compound; space group; case; theory; remark; result; experimental value
In7P5As2; I-4m2; -; PET-OMAD-S (machine-learned potential); -; "Hill-averaged shear modulus GH 29.66 GPa; aggregate Young's modulus Y (VRH) 76.75 GPa; elastic modulus C11 108.5 GPa; elastic modulus C12 28.94 GPa; elastic modulus C13 49.34 GPa; elastic modulus C33 86.65 GPa"; -
Rb2AgLaCl6; Fm-3m, No. 225; -1.5% equibiaxial strain in (110); r2SCAN; -; "volumetric mass density 3.271 g/cm³; average nearest-neighbor distance 2.894 Å; shortest Ag nearest-neighbour distance 2.632 Å; largest Ag–ligand distance in the first coordination shell 2.708 Å; relative change in the (110) interplanar spacing 1.936 %"; -
Hf4Pd3Au; Pm; -; r2SCAN; -; average Hf-site bond length (7 nearest neighbors) 2.830 Å; -
MgNi2Te3; P6_322, No. 182; +1.6% (0001) biaxial strain, out-of-plane dimension fixed; HISS; -; "electronic density of states near the Fermi level (within about 0.4 eV) 0.400 states/eV per atom; strain energy per atom 6.058 meV/atom; average in-plane stress (tensile positive) 2.832 GPa"; -
C6H8B2O4; P-1, No. 2; +2.4% equibiaxial strain in (010); r²SCAN+D4; doubtful; hole conductivity effective mass (directional harmonic mean) 1.795 m₀; -
Y3SbO6; R-3; -; MACE-MPA-0 (machine-learned potential); -; mean atomic volume 15.6 Å³/atom; -
KSrSiO3F; P-6m2, No. 187; in the unit cell of KSrCO3F; SCAN; -; calculated smallest valence-to-conduction band gap at the same k-point 3.319 eV; -
NiAu; R-3m, No. 166; in the unit cell of PtAu; PBEsol; -; magnetic moment 0.26 μ_B/atom; -
CdZrN2; I4_1/amd, No. 141; -; HSE06; -; "calculated smallest valence-to-conduction band gap at the same k-point 2.821 eV; hole conductivity effective mass (directional harmonic mean) 0.532 m₀"; -
Pb4SnSe4Te; R3m, No. 160; -; PBEsol; -; "lattice parameter a 4.341 Å; length of lattice vector c 53.14 Å; volumetric mass density 7.992 g/cm³; average nearest-neighbor distance 3.039 Å"; -
La2As4O8BrCl; I4/mmm; -; MACE-MPA-0 (machine-learned potential); -; mean atomic volume 15.6 Å³/atom; -
RbKNaSb; P6_3mc, No. 186; -; r2SCAN; -; heat of formation -0.57 eV per atom; -
neptunium tribromide; P6_3/m, No. 176; +0.8% equibiaxial strain in (0001); HSE03; -; mean atomic volume 30.6 Å³/atom; unstrained NpBr3 (P63/m): volume = 29.73 Å³/atom (diffraction)
nickel disilicide; Fm-3m, No. 225; -; r2SCAN; -; "elastic modulus C44 88.42 GPa; Voigt-Reuss-Hill Poisson ratio ν_VRH 0.339; speed of sound (longitudinal, polycrystalline) 7.034 km/s; transverse elastic wave velocity in the polycrystal 3.473 km/s; Debye temperature (elastic) 493.6 K"; -
ordered AlSe0.5S0.5; R3m, No. 160; -; PBEsol+D3; -; "hole conductivity effective mass (directional harmonic mean) 0.464 m₀; Hill-averaged shear modulus GH 21.73 GPa; aggregate Young's modulus Y (VRH) 54.56 GPa; elastic modulus C11 104.2 GPa; elastic modulus C12 28.26 GPa"; -
TiSi3VC5; P3m1; on the lattice of TiSi3TaC5; LDA; -; "electronic density of states near the Fermi level (within about 0.2 eV) 0.367 states/eV per atom; largest local spin magnetic moment μ_spin 0.000 Bohr magnetons"; -
Mn2Fe3Zn3; Pmmm, No. 47; -; MACE-MPA-0 (machine-learned potential); -; incompressibility 121 GPa; -
Cu2ZnSiS2Se2; Fmm2, No. 42; under 4 GPa; HSE06; -; calculated energy gap 2.21 eV; -
Cu3InSn3Bi; Pmm2; -; PBEsol; -; electronic density of states near the Fermi level (within about 0.2 eV) 0.358 states/eV per atom; -
BeK2SiTeSe3; P1, No. 1; -; PET-MAD-S 1.6 (machine-learned potential); -; incompressibility 30 GPa; -
Fe3Co3Pd2; Fmmm, No. 69; -; N12; -; "electronic density of states near the Fermi level (within about 0.2 eV) 0.897 states/eV per atom; spin polarization around the Fermi energy -65.66 %; largest local spin magnetic moment μ_spin 2.662 Bohr magnetons"; -
ordered Al0.25Ga0.75SBr; Cm, No. 8; -; GW (G0W0@r²SCAN); -; calculated energy gap 4.52 eV; -
LaFe; Cmcm; -; PBEsol; doubtful: it relaxed to a cell whose proportions differ from the given one's by over 8%; incompressibility 47 GPa; -
MgRuCo2C; P4/mmm, No. 123; -3% equibiaxial strain in (001); r2SCAN; -; "electronic density of states near the Fermi level (within about 0.2 eV) 0.608 states/eV per atom; spin polarization around the Fermi energy -72.00 %; largest local spin magnetic moment μ_spin 1.089 Bohr magnetons"; -